crystal & space group & case & theory & result & experimental value \\
\hline
HfTiN & #65 & - & DFT-r2SCAN & volume 13.8 Å³/atom & - \\
Al₂CO & #160 & - & DFT-PBEsol & lowest optical phonon frequency at Γ (imaginary shown as negative) 185.8 cm^-1 & - \\
Fe₂CoNi & #123 & (1 1 0) face, film thickness 4.1 Å & DFT-r2SCAN & WF 4.82 eV & - \\
WMoS₂Se₂ & #8 & two-dimensional structure, number of layers: 3 & PBE+D3(BJ) & calculated energy band gap 1.06 eV & WMoS2Se2 (alloy, P63/mmc): optical gap = 1.74 eV (nanostructure, UV-Vis absorbance) \\